Simulation summary

1. cubic LiLu4AlS8 (space group F-43m): GGA-PBEsol (remark: doubtful) calculated E_gap 1.1 eV
2. Nb4BCP2 (space group P-3m1): SevenNet-0 (machine-learned potential) polycrystalline shear modulus in the Voigt-Reuss-Hill approximation 70.94 GPa, E_Hill 190.5 GPa, elastic constant C11 270.2 GPa, elastic constant C12 157.1 GPa, elastic constant C13 162.7 GPa, elastic constant C33 316.5 GPa
3. orthorhombic Ca4AuMnO6 (space group Cmcm): PBE+U V/N 14 Å^3/atom
4. orthorhombic VTiO4 (space group Cmmm), on the lattice of ZrTiO4: GGA-PBEsol calculated E_gap 0.0 eV
5. monoclinic Co2PtNiSi4 (space group Pm), +1.2% uniaxial strain along [010]: SevenNet-l3i5 (machine-learned potential) energy difference ΔE with respect to the unstrained lattice 0.256 meV atom⁻¹, uniaxial tensile stress (negative in compression) 0.533 GPa
6. tetragonal La2YAl3O9 (space group P4/mmm), +1.5% biaxial strain in the (001) plane, other dimensions held: GGA-PBE electron band mass 0.57 m_0
7. rhombohedral Ga2O3 (space group R-3c), on the lattice of Sc2O3: GGA-PBEsol electron band mass 0.10 m_0 [lab value: Ga2O3 (β, C2/m): electron mass = 0.28 m_e (isotropic average, n-type, optical Hall effect)]
8. perovskite CsCdF3: GGA-PBEsol (remark: doubtful) directionally averaged hole effective mass (harmonic mean) 1.020 m_0
9. h-BN (space group P63/mmc), -0.5% biaxial strain in the (0001) plane: TPSS electron band mass 0.52 m_0
10. trigonal KTlBr2 (space group P-3m1): GGA-PBE directionally averaged hole effective mass (harmonic mean) 1.243 m_0, polycrystalline shear modulus in the Voigt-Reuss-Hill approximation 6.43 GPa, E_Hill 16.84 GPa, elastic constant C11 20.22 GPa, elastic constant C12 11.27 GPa
11. tetragonal ordered YSc0.5In0.5N2 (space group P4mm): r²SCAN V/N 13 Å^3/atom
12. orthorhombic Na2NiO2 (space group Immm): GGA-PBE V/N 13 Å^3/atom [lab value: Na2NiO2 (Cmc21): volume = 11.84 Å³/atom (diffraction)]
13. monoclinic SnSi5Ge5C (space group Pm), -1% uniaxial strain along [100]: r²SCAN calculated E_gap 0.0 eV
14. LaBiAl2O6 (space group P4/mmm): WC calculated E_gap 2.9 eV
15. orthorhombic Si2CSn (space group Pmm2), at 6 GPa: GGA-PBE V/N 17 Å^3/atom
16. WMo3N2 (space group Imm2), +1.6% biaxial strain in the (100) plane: GGA-PBE V/N 13 Å^3/atom
17. cubic Sr2HfFeO6 (space group Fm-3m), spins ferromagnetic: r²SCAN formation enthalpy -2.9 eV atom⁻¹
18. tetragonal ordered Hf0.5Zr0.5O2 (space group P-4m2), +1% biaxial strain in the (001) plane: GGA-PBEsol lattice strain Δd/d_0 of the (001) planes -0.393 %
19. tetragonal HfZrTiGeO8 (space group I-4), +3% biaxial strain in the (001) plane: GGA-PBE unit cell dimension a 5.094 angstrom, unit-cell parameter c 10.33 angstrom, density ρ 6.422 g/cm3, mean NN distance 1.910 angstrom, shortest Hf nearest-neighbour distance 2.179 angstrom, maximum first-shell bond length around hafnium 2.279 angstrom
20. hexagonal ordered W0.5Mo0.5Ru3 (space group P-6m2): GGA-PBE V/N 14 Å^3/atom
21. orthorhombic PdNiS2 (space group Pmm2), on the lattice of PdPtS2: GGA-PBEsol mean NN distance 2.267 angstrom, mean distance between the nickel site and the 4 closest atoms 2.255 angstrom
22. rhombohedral BaFe2ZrO6 (space group R3): GGA-PBE maximum local spin moment 3.897 Bohr magnetons
23. alpha-PbO (space group P4/nmm): LDA (remark: without LO-TO splitting) highest-frequency Γ mode without LO–TO splitting 424 1/cm
24. rhombohedral RbLuAsI (space group R3m): PBE+D3(BJ) (remark: without LO-TO splitting) highest-frequency Γ mode without LO–TO splitting 171 1/cm